Computed values

Sc4MnPb [F-43m] was studied in PBE, where its largest atomic spin magnetic moment equals 2.330 μB.
tetragonal perovskite potassium trifluorochromate(II) was studied in PBEsol, where its largest atomic spin magnetic moment equals 3.177 μB. As measured, KCrF3 (monoclinic perovskite (I112/m), C2/m) has an ordered moment of 3.34 μB (for Cr, 10 K, neutron powder diffraction).